We ran DFT (LDA) on Zn₂TlKP₂ (P-3m1, #164) (constrained to the RbTlZn₂P₂ lattice) and found that its calculated band gap is 0.46 eV. When C₁₆H₁₁IO (P1, #1) (at p = 1 GPa) is calculated with rVV10 (remark: doubtful), the mean electron mass is 3.22 electron masses. Measurements on unstrained CdSe (P63mc) find a volume of 28.05 Å³/atom (diffraction). We ran DFT-PBEsol on hexagonal cadmium selenide (uniaxial strain ∥ [1-100]: +1.2%) and found that its volume is 28.2 Å³ per atom. When TiCa₄N₄ (P-1, #2) (uniaxial strain ∥ [001]: -3%) is calculated with PBEsol+DMFT, the largest lasting moment of a d shell in the paramagnet is 0.074 μB and the largest instantaneous moment of a d shell is 1.400 μB. In the lab, NiWO4 (P2/c) at ambient pressure shows an ordered moment of 2.25 μB (single crystal, for Ni, single-crystal neutron diffraction). When wolframite nickel tungstate (at p = 6 GPa) is calculated with DFT-PBEsol, the largest spin moment on one atom is 1.485 μB. When Ti₃HfSi₄ (Pmmm, #47) is calculated with DFT-PBEsol, the density of states within about 0.2 eV of the Fermi level is 0.562 states/eV per atom. When hafnium oxide (Pca2₁, #29) is calculated with TASK, the mean electron mass is 1.98 electron masses. We ran PET-OMat-S (machine-learned potential) on ZrNiCoSi₂ (F222, #22) and found that its lowest optical phonon at the zone centre (negative if imaginary) is 104.7 cm⁻¹. We ran rSCAN on Al₄In₂N₃P₃ (P3m1, #156) and found that its density of states within about 0.4 eV of the Fermi level is 0.041 states/eV per atom. When Ge₅C₇ (Cm, #8) (-3.6% equibiaxial strain in (001), other strain components zero) is calculated with DFT (LDA) (remark: doubtful), the energy relative to the unstrained cell is 43.61 meV/atom. We ran AM05 on Al₃Ir₂Fe (P4/mmm, #123) and found that its volume is 12.7 Å³ per atom. When Lu5TiZn6 (Immm) (on the lattice of Y5TiZn6) is calculated with DFT-HSE06, the density of states within about 0.4 eV of the Fermi level is 0.480 states/eV per atom, the spin polarisation near the Fermi level is -3.47 % and the largest spin moment on one atom is 1.625 μB. When bismuth tungstate (Aea2, #41) (biaxially strained by -2% in the (100) plane) is calculated with MACE-MPA-0 (machine-learned potential), the energy relative to the unstrained cell is 4.967 meV/atom and the mean in-plane stress, positive in tension is -2.851 GPa. When PtZr₂S₆ (P-3m1, #164) is calculated with rev-vdW-DF2, the calculated smallest direct gap is 1.129 eV. We ran DFT-r2SCAN on Sc2FeZn4Ge2 (I4/mmm) (on the lattice of Sc2FeAl4Ge2) and found that its bulk modulus is 92 GPa. When FePd7 (I4/mmm) is calculated with EAM (force field), the volume is 14.4 Å³ per atom.